At the GGA-PBE level, WMo2 intermetallic in Fmmm shows a D(E) averaged from about 0.2 eV below to about 0.2 eV above E_F of 0.568 states/eV per atom and an average Fermi velocity of 7.380 10⁵ m/s.

According to GGA-PBEsol, Ag6Al5InO12 in P-31m has an excess enthalpy over a mechanical mixture of P63/mmc AgInO2 and P63/mmc AgAlO2 of 26.52 meV per atom.

According to HSE, a (001) film of KI (about 10 Å thick, with Rb for the outermost K) has a theoretical energy gap of 4.9 eV.

At the GGA-PBE level, a (110)-oriented B3 aluminum arsenide surface (22.3 Å film) shows an EA of 4.3 eV. As measured, AlAs (F-43m) has an electron affinity of 3.5 eV (approximate value).

According to PBE+D3, a 2D sheet of ordered In0.5Ga0.5Se in R3m (1 layer) (remark: doubtful) has an EA of 4.3 eV.

At the GGA-PBEsol level, the (100) surface of BaSrHfZrO6 in I-4 (11.7 Å film) shows an EA of 2.2 eV.

According to GGA-PBE, a (110)-oriented gamma-titanium aluminide surface in P4/mmm (8.0 Å film) has an E_surf of 1.7 J m⁻².

At the vdW-DF-cx level, WTaS2Te2 in Cm shows a volume of 22 A^3/atom.

According to LDA, 2H-WS2 in P63/mmc (remark: doubtful: it includes the strain energy of another functional's geometry) has a formation energy from the elements of -1.0 eV/atom. In experiments on it, the formation enthalpy is -259.4 kJ/mol (thermochemical tables).

At the GGA-PBE level, PtPdGeSi in Pm shows a D(E) averaged from about 0.4 eV below to about 0.4 eV above E_F of 0.261 states/eV per atom.

At the EAM (force field) level, a (10-10)-oriented hcp silver surface (7.4 Å film) shows an E_surf of 0.7 J m⁻². As measured, Ag (Fm-3m) has a mean surface energy of 1.14 J/m².

At the GGA-PBEsol level, a (010)-oriented GaIn2PAs2 surface in Cm (6.2 Å film) shows an E_surf of 0.7 J m⁻².

At the GGA-PBE level, gallium replacing cadmium in MgCdZnO3 (magnesium cadmium zinc oxide) in P-3m1 (25% Ga) (remark: doubtful) shows a M_tot per cell of 0.184 Bohr magnetons and a maximum local spin moment of 0.050 Bohr magnetons.

According to GGA-PBE, CoNiAs2 (cobalt nickel arsenide) in P-3m1 has a D(E) averaged from about 0.2 eV below to about 0.2 eV above E_F of 0.685 states/eV per atom and an average Fermi velocity of 4.395 10⁵ m/s.

According to GGA-PBEsol, the (100) surface plane of TiVO4 (titanium vanadium oxide) in Cmmm (12.8 Å film) has an electron work function of 5.5 eV.

According to GGA-PBEsol, a (11-20)-oriented 2H-gallium arsenide surface (6.0 Å film) has an EA of 4.5 eV. Experimentally, GaAs (F-43m) has an electron affinity of 4.07 eV (p-type).

According to MACE-MPA-0 (machine-learned potential), sulfur replacing nitrogen (site 4 of 4) in α-silicon nitride in P31c (1 in 16) has a substitutional energy of 2.5 eV.

At the GGA-PBEsol level, the (101) surface plane of ZnIn2 intermetallic in I4/mcm (4.2 Å film) shows a theoretical energy gap of 0.0 eV.

According to HSE06@PBE, the (100) surface of Y2Si3N4O3 in P-421m (3.8 Å film) has a theoretical smallest direct gap of 3.924 eV.

At the LAK level, neutral selenium on the tellurium site in GeSb2Se2Te2 in R-3m (28-atom cell) (remark: doubtful: the cells may differ in a second way, such as a distortion that only some of them made, so their differences needn't come from the stated change) shows a D(E) averaged from about 0.4 eV below to about 0.4 eV above E_F of 0.256 states/eV per atom.

At the LDA level, a neutral titanium monovacancy in ZrTiN (zirconium titanium nitride) in Pmn2_1 (24-atom cell) shows a D(E) averaged from about 0.4 eV below to about 0.4 eV above E_F of 0.654 states/eV per atom.

At the SevenNet-0+D3(BJ) (machine-learned potential) level, scandium zirconate in R-3 shows a volume of 12 A^3/atom.

According to r2SCAN+rVV10, rock-salt lead telluride has a Hill-averaged shear modulus G_H of 27.27 GPa, an aggregate Young's modulus Y (VRH) of 68.03 GPa, an elastic modulus C11 of 124.0 GPa, an elastic modulus C12 of 5.30 GPa, an elastic modulus C44 of 15.22 GPa and a Poisson's ratio (Voigt–Reuss–Hill average) of 0.247. When it is measured, the shear modulus is 22.6 GPa, the Young's modulus is 58 GPa, the C11 is 107.2 GPa (altaite, 298 K), the C12 is 7.7 GPa (single crystal, 298 K, adiabatic), the C44 is 13.22 GPa (rock salt, 300 K) and the Poisson's ratio is 0.26.

At the PBE+D3(BJ) level, neutral sulfur on the tin site (site 3 of 4) in ordered SnS0.25Se1.75 in Pm (24-atom cell, from the pure elements) shows a defect formation enthalpy ΔH_f of 2.2 eV.

At the optB86b-vdW level, the (110) surface plane of galena (lead(II) sulfide) in Fm-3m (14.6 Å film) shows an electron work function of 4.3 eV. When PbS (Fm-3m) is measured, the work function is 4.8 eV.

At the GGA-PBE level, the (10-10) surface plane of Li2RhPtGa4 intermetallic in R-3m (3.8 Å film) shows an electron work function of 3.6 eV.

According to GGA-PBEsol, ordered SbSn0.25Ge1.75 in P2 has an average bond length from Sn to its 6 closest atoms of 2.916 Å and an average bond length from Ge to its 6 closest atoms of 2.831 Å.

At the GGA-PBE level, a neutral C-on-Si antisite in Si4GeC3 in P-43m (32-atom cell) (remark: doubtful) shows a D(E) averaged from about 0.4 eV below to about 0.4 eV above E_F of 0.109 states/eV per atom.

At the SevenNet-0 (machine-learned potential) level, a neutral zinc monovacancy in ordered Mg0.5Zn0.5Se in P3m1 (36-atom cell, from the pure elements) shows a defect formation enthalpy ΔH_f of 2.7 eV.

According to r²SCAN, the (010) surface of MnCoP in Pnma (3.4 Å film) (remark: doubtful) has an electron work function of 4.3 eV.

At the GGA-PBEsol level, α-sodium cobalt oxide shows a theoretical energy gap of 0.8 eV.

At the GGA-PBE level, a neutral tellurium monovacancy (site 1 of 3) in ordered W0.5Mo0.5S0.5Te1.5 in P3m1 (24-atom cell) shows a theoretical HOMO-LUMO energy gap ΔE_HL of 0.132 eV.